DFT results

Compound  Symmetry  System  Theory  Remark  Result  observed
AlB3N2P2  P3m1, No. 156  -  PET-OMAD-S (machine-learned potential)  doubtful: it includes the strain energy of another functional's geometry  formation energy -0.07 eV/atom  -
beta-silicon carbide  -  uniaxial [110] strain of -0.75%  HSE  -  calculated band gap 2.27 eV  unstrained SiC (3C, F-43m): band gap 2.4 eV (300 K)
SrBiCuS3  Cmcm, No. 63  -  GGA-PBE  doubtful  electron effective mass 0.40 m_e  -
MgCd2S2Se  P3m1, No. 156  -  PBE+D3  -  calculated smallest direct gap 1.125 eV  -
HZO (HfZrO4)  Pmmn, No. 59  -  GGA-PBEsol  -  volume 10.9 Å³/atom  -
SiBr4  P21/c  +0.75% uniaxial strain along [001]  DFT-LDA  -  hole mass (harmonic mean over directions) 2.594 m_e  -
cubic KCdF3  Pm-3m  -  optB88-vdW  -  volume 17.3 Å³/atom  KCdF3 (Pnma): volume 16.13 Å³/atom (diffraction)
HfTiPt2S8  C2/m, No. 12  -  PET-MAD-S 1.6 (machine-learned potential)  without LO-TO splitting  highest zone-center phonon 343 cm-1  -
ScCu2InO4  P-3m1, No. 164  -  HSE  -  calculated band gap 2.12 eV  -
ZnZrI6  R3, No. 146  strained +1.5% in shear between [11-20] and [1-100]  PBE+D3(BJ)  -  mean distance to the nearest neighbour 2.838 Å; shortest distance from Zn to its first shell of neighbours 2.820 Å; longest distance from Zn to its first shell of neighbours 2.870 Å  -
In3GaTe4  I422, No. 97  uniaxial [001] strain of -1.6%  optB88-vdW  -  energy relative to the unstrained cell 1.305 meV/atom; uniaxial stress, positive in tension -0.789 GPa  -
CsCl-type lithium chloride  -  -  PET-OMAD-S+D3(BJ) (machine-learned potential)  -  volume 16.0 Å³/atom  LiCl (Fm-3m): volume 17.00 Å³/atom (diffraction)
bismuth oxyselenide (Bi2O2Se)  I4/mmm, No. 139  (110) plane strained biaxially by +1.6%  GGA-PBEsol  -  energy relative to the unstrained cell 4.473 meV/atom; mean in-plane stress, positive in tension 2.533 GPa  -
MgZnO2  Pm  -  GGA-PBEsol  -  electron effective mass 0.26 m_e  -
tin(IV) sulfide (SnS2)  -  nanosheet, with the lattice vectors of PtS2  r²SCAN  -  ionization potential 6.80 eV  -
marcasite-type ruthenium diarsenide  -  uniaxial [010] strain of -1.5%  PBE+SOC  -  volume 17.0 Å³/atom  unstrained RuAs2 (Pnnm): volume 16.61 Å³/atom (diffraction)
Si3As4  P31c, No. 159  -  PET-MAD-S 1.6 (machine-learned potential)  -  formation energy 0.09 eV/atom  -
SnGe3Si8  P3m1, No. 156  -  GFN1-xTB (tight binding)  doubtful: the gap is so narrow that the bands may be crossed or inverted  calculated band gap 0.04 eV  -
rocksalt cadmium telluride  Fm-3m, No. 225  -  GGA-PBE  -  volume 28.7 Å³/atom  CdTe (F-43m): volume 34.01 Å³/atom (diffraction)
Ga2NAs  P3m1, No. 156  strained +1.5% in shear between [11-20] and [1-100]  MACE-MPA-0 (machine-learned potential)  -  energy relative to the unstrained cell 0.362 meV/atom; shear stress 0.450 GPa  -
GeSiO4  Cmmm, No. 65  +2.4% [001] uniaxial strain, lateral dimensions fixed  GGA-PBEsol  without LO-TO splitting  highest zone-center phonon 846 cm-1  -
MgSiN2  R3m  -  PW91  -  formation energy -0.98 eV/atom  -
Se2S  C2, No. 5  (001) plane strained biaxially by -2%  PBE+D3(BJ)  -  longest distance from Se to its first shell of neighbours 2.445 Å; strain normal to the (001) plane 0.983 %  -
NaSbSTe  Pmm2, No. 25  -  rVV10  -  density of states within about 0.4 eV of the Fermi level 0.237 states/eV per atom  -
Ni2InSb  Fm-3m  at 8 GPa  GGA-PBEsol  -  density of states within about 0.2 eV of the Fermi level 0.473 states/eV per atom; mean Fermi velocity 4.719 10⁵ m/s  -
Pb2CaMoO6  Fm-3m, No. 225  -  PET-MAD-S 1.6 (machine-learned potential)  without LO-TO splitting  highest zone-center phonon 850 cm-1  -
nitratine (sodium nitrate)  R-3c, No. 167  (0001) plane strained biaxially by -0.75%  PET-OMAD-S (machine-learned potential)  -  volume 12.4 Å³/atom  unstrained NaNO3 (R-3c): volume 12.48 Å³/atom (293 K, diffraction)
NaLiAl2S4  C222_1, No. 20  -  GGA-PBEsol  -  density 2.031 g/cm³; mean distance to the nearest neighbour 2.321 Å; lattice constant a 8.741 Å; lattice constant b 9.207 Å; lattice constant c 8.619 Å; mean distance from the S site to its 2 nearest neighbours 2.257 Å  -
NbW2MoSe8  P-6m2, No. 187  -  GGA-PBE  doubtful: it includes the strain energy of another functional's geometry  formation energy -0.63 eV/atom  -
AgCu5Sn2  Pm, No. 6  +3% biaxial (100) strain at constant perpendicular cell length  GGA-PBEsol  -  mean distance to the nearest neighbour 2.652 Å; shortest distance from Sn to its first shell of neighbours 2.694 Å; longest distance from Sn to its first shell of neighbours 3.099 Å  -
Li7TaO6  R3, No. 146  +1.5% [1-100] uniaxial strain, lateral dimensions fixed  GGA-PBE  -  hole mass (harmonic mean over directions) 1.171 m_e  -
EuRhAs2  Pnma, No. 62  -  PBE+U  -  volume 21.8 Å³/atom  -